{"compound": "TiC", "space_group": "P63/mmc", "method": "DFT (PBEsol)", "volume [Å³ per atom]": 10, "experiment": "TiC (Fm-3m): volume 10.13 Å³/atom (diffraction)"}
{"compound": "Mg2Fe3Ga", "space_group": "R-3m", "method": "r2SCAN meta-GGA", "formation energy [eV per atom]": 0.0}
{"compound": "Sn5C4O", "space_group": "Immm", "system": "+3% (001) biaxial strain, out-of-plane dimension fixed", "method": "HSE06 hybrid DFT", "calculated band gap [eV]": 0.0}
{"compound": "GaAlNSb", "space_group": "P3m1", "method": "DFT-LDA", "remark": "doubtful: the cell is unstable against strain in DFT", "elastic constant C11 [GPa]": 163.2, "elastic constant C12 [GPa]": 83.34, "elastic constant C13 [GPa]": 14.79, "elastic constant C33 [GPa]": 76.88, "elastic constant C44 [GPa]": -34.58}
{"compound": "WNi7", "space_group": "Fm-3m", "method": "r2SCAN meta-GGA", "magnetic moment [μB per atom]": 0.2}
{"compound": "Ti5Co6Ni", "space_group": "Immm", "system": "at 1.5 GPa", "method": "r2SCAN meta-GGA", "density of states within about 0.4 eV of the Fermi level [states/eV per atom]": 0.732}
{"compound": "K4Au2PBi", "space_group": "Amm2", "system": "+1% [100] uniaxial strain", "method": "DFT (PBEsol)", "electron effective mass [electron masses]": 0.34}
{"compound": "C15 CaRh2", "method": "DFT (PBEsol)", "density of states within about 0.2 eV of the Fermi level [states/eV per atom]": 1.103}
{"compound": "Mg7S2Te5", "space_group": "R3m", "method": "GW (G₀W₀@PBE)", "calculated band gap [eV]": 2.9}
{"compound": "C4H10", "space_group": "P21/c", "system": "(001) in-plane biaxial strain of -3.6%", "method": "MGGAC", "calculated band gap [eV]": 8.1}
{"compound": "Pd2Ga", "space_group": "C2/m", "method": "PET-OMat-S (machine-learned potential)", "volume [Å³ per atom]": 15, "experiment": "Pd2Ga (Pnma): volume 14.54 Å³/atom (diffraction)"}
{"compound": "AuIn2BiSe2", "space_group": "I-4m2", "method": "HSE06 hybrid DFT", "density of states within about 0.2 eV of the Fermi level [states/eV per atom]": 0.045}
{"compound": "W2Co2NiRh", "space_group": "C2", "system": "(001) in-plane biaxial strain of +0.8%", "method": "r2SCAN meta-GGA", "longest distance from Co to its first shell of neighbours [Å]": 2.752, "strain normal to the (001) plane [%]": -0.561}
{"compound": "Sb4Te4Se3S", "space_group": "P1", "system": "-3% uniaxial strain along [010]", "method": "DFT (PBEsol)", "lattice constant b [Å]": 7.362, "density [g/cm³]": 6.206, "mean distance to the nearest neighbour [Å]": 2.671, "mean transverse strain [%]": 0.401}
{"compound": "Pt4AuNi5", "space_group": "P4/mmm", "method": "PET-OMat-S (machine-learned potential)", "elastic constant C44 [GPa]": 99.52, "Poisson's ratio (Hill average)": 0.336, "longitudinal speed of sound in a polycrystal [km/s]": 4.382, "transverse speed of sound in a polycrystal [km/s]": 2.179, "elastic Debye temperature [K]": 305.7}
{"compound": "Sc2Pt8P", "space_group": "P4/mmm", "method": "r2SCAN meta-GGA", "lattice constant a [Å]": 3.959, "lattice constant c [Å]": 10.99, "density [g/cm³]": 16.20, "mean distance to the nearest neighbour [Å]": 2.641, "shortest distance from Sc to its first shell of neighbours [Å]": 2.800, "longest distance from Sc to its first shell of neighbours [Å]": 2.845}